{"compound": "Ta6Nb5", "space_group": "C2/m", "system": "(112) surface", "method": "r2SCAN+rVV10", "E_vac − EF [eV]": 4.81}
{"compound": "pyroxene-type GaBiO3", "method": "strained cells' levels (r2SCAN, without spin-orbit coupling)", "hole deformation potential [eV]": 1.4}
{"compound": "yttrium chromite", "space_group": "Pnma", "method": "r²SCAN", "bulk modulus B0 [GPa]": 208, "experiment": "bulk modulus 208.4 GPa (synchrotron powder diffraction to 60 GPa)"}
{"compound": "In4Au3Sr2", "space_group": "P-62m", "method": "r²SCAN", "⟨ε2^inter⟩ (λ = 800–2500 nm)": 44.3, "average C_abs/V of a small sphere in water (λ = 700–1350 nm) [μm² per μm³]": 5.55, "average C_abs/V of a small sphere in water (λ = 400–700 nm) [μm² per μm³]": 17.3}